PtBi2SnO6 in R3; optB88-vdW; density of states within about 0.2 eV of the Fermi energy 0.466 states/eV per atom
GeIr in P21/c; r2SCAN; density of states within about 0.2 eV of the Fermi energy 0.121 states/eV per atom
AlB2Fe2 MAB phase; r2SCAN+SOC; density of states within about 0.2 eV of the Fermi energy 0.142 states/eV per atom; max. atomic spin moment m_s 1.600 Bohr magnetons; largest absolute orbital contribution to an atom's magnetic moment 0.007 Bohr magnetons [experimental value: ordered moment = 1 μB (orthorhombic AlFe2B2 type, powder, for Fe, magnetometry)]
NbSn in I4/mmm, +0.8% [001] uniaxial strain; OFR2; density of states within about 0.2 eV of the Fermi energy 0.729 states/eV per atom; mean carrier speed at the Fermi energy 3.468 10⁵ m/s
Ag3Ni2Y3 in P-62m; MS1 (remark: doubtful: the average over energy may be far from the value at the Fermi level itself, and can even change the other way); density of states within about 0.2 eV of the Fermi energy 0.696 states/eV per atom
AgLi8 in I4/mmm; r2SCAN; density of states within about 0.2 eV of the Fermi energy 0.428 states/eV per atom
Ni2Pd in P-3m1, under biaxial strain of +0.75% in the (0001) plane; PBEsol; density of states within about 0.2 eV of the Fermi energy 1.681 states/eV per atom; mean carrier speed at the Fermi energy 2.527 10⁵ m/s; spin polarisation of the electronic states near the Fermi level -77.60 %; max. atomic spin moment m_s 0.740 Bohr magnetons; atomic orbital magnetic moment (most magnetic element) 0.067 Bohr magnetons; strain-induced change in total energy 1.573 meV per atom
Ba2SnIn in Cm, -1.5% uniaxial strain along [100]; PBEsol (remark: doubtful: it relaxed to a cell whose proportions differ from the given one's by over 8%); density of states within about 0.2 eV of the Fermi energy 0.755 states/eV per atom; mean carrier speed at the Fermi energy 3.313 10⁵ m/s; strain-induced change in total energy 1.091 meV per atom; uniaxial tensile stress (negative in compression) -0.492 GPa
YPdGa in P-62m; PBEsol; density of states within about 0.2 eV of the Fermi energy 0.660 states/eV per atom
CoCuNi2Sn4 in P-3m1; HSE06; density of states within about 0.2 eV of the Fermi energy 0.415 states/eV per atom
Nb2NiS4Se2 in C2/m, shear strain of +2.4% between the [001] and [010] directions; r2SCAN+D3(BJ); density of states within about 0.2 eV of the Fermi energy 0.175 states/eV per atom; strain-induced change in total energy 0.812 meV per atom; τ 0.548 GPa
Cd2GeNa2Sn in P-6m2; r2SCAN+SOC; density of states within about 0.2 eV of the Fermi energy 0.312 states/eV per atom
Pd3Si4 in R-3m, under biaxial strain of +1.2% in the (0001) plane; PBEsol; density of states within about 0.2 eV of the Fermi energy 0.321 states/eV per atom; strain-induced change in total energy 3.308 meV per atom; mean in-plane stress σ_∥ (positive = tensile) 2.868 GPa
Al5Co2Ni in I4mm, +2.4% [100] uniaxial strain; LDA; density of states within about 0.2 eV of the Fermi energy 0.446 states/eV per atom
Cu3Sn in P63/mmc, +2.4% biaxial strain in the (11-20) plane, other dimensions held; PBEsol (remark: doubtful); density of states within about 0.2 eV of the Fermi energy 0.294 states/eV per atom
CdHg2S5Sn2 in R3m; WC; density of states within about 0.2 eV of the Fermi energy 0.182 states/eV per atom